HLE17 gives Hf2PtS6 (C2/m) (at 6 GPa) (remark: doubtful) a conduction-band effective mass of 1.21 m₀.
HSE06 gives HfTiO4 (Pm) (remark: doubtful) a conduction-band effective mass of 2.29 m₀.
SCAN+rVV10 predicts that Pb3GeS2SeTe (I4mm, no. 107) has a conduction-band effective mass of 2.19 m₀.
HISS gives CsHSe (P2_1/m, no. 11) a conduction-band effective mass of 0.37 m₀.
LDA gives K2Ga2As3 (P21/c) (+1.5% uniaxial strain along [100]) a conduction-band effective mass of 0.13 m₀.
WC gives Si (elemental silicon) (C2/m, no. 12) ((010) biaxial strain, ε∥ = +3.6%, ε⊥ = 0) a conduction-band effective mass of 0.27 m₀. Experiment gives unstrained Si (Fd-3m) an electron mass of 0.26 mₑ (a conductivity mass).
r²SCAN predicts that Ba3As2S8 (P-3m1, no. 164) ((0001) plane strained biaxially by -1.5%) has a conduction-band effective mass of 0.38 m₀.
r²SCAN+SOC gives BiCsSSe (R3m, no. 160) ((0001) plane strained biaxially by -0.8%) a conduction-band effective mass of 0.25 m₀.